DFT results

When AuCoGeSi (space group Pmn2_1) is calculated with PBEsol, the electronic density of states near the Fermi level (within about 0.2 eV) is 0.380 states/eV per atom. We ran HSE06@PBE on a nanosheet of WMoO6 (tungsten molybdenum oxide) (space group Pmc2_1) (layer count 2) (remark: doubtful) and found that its EA is 7.55 eV. When a nanosheet of Bi3SbTe6 (space group Cm) (layer count 2) is calculated with PBE+D4, the electron effective mass is 0.09 m₀. We ran LDA on GaIn3AlP3As2 (space group Pm) (remark: doubtful: the gap is so narrow that the bands may be inverted) and found that its electron effective mass is 0.05 m₀. We ran AM05 on BC8 Ge and found that its electronic density of states near the Fermi level (within about 0.2 eV) is 0.203 states/eV per atom. When a (010) slab of BaGa2As2 (barium gallium arsenide) (space group P2_1/c) (9.9 Å thick layer) is calculated with BLYP+D3, the calculated E_gap is 0.75 eV. When a neutral H interstitial defect (H_i) in fcc Rh (27-atom simulation cell) is calculated with PBEsol, the maximum host-atom displacement Δr_max is 0.038 angstrom. We ran PBE on an intermetallic Mg3ZnIn2(010) slab (space group P-62m) (14.9 Å thick layer) and found that its vacuum work function is 3.64 eV. When a (110) slab of HfPtSi (hafnium platinum silicide) (space group F-43m) (8.6 Å thick layer) is calculated with PBE, the ionization energy is 4.11 eV. We ran r2SCAN+D3(BJ)-ATM on M-TaYO4 and found that its average volume per atom is 12.2 Å³/atom. Experimentally, TaYO4 (P2/c) has a volume of 12.22 Å³/atom (diffraction). We ran PET-MAD-S 1.6 (machine-learned potential) on Ru3RhAl4 (space group Im-3m) and found that its isotropic aggregate V_S is 3.772 km s⁻¹ and its Debye temperature from elastic constants is 527.5 K. When the (100) surface of SnSi2Ge3 (space group I-4m2) (8.2 Å film, hydrogen-capped) is calculated with LDA, the ionization energy is 4.25 eV.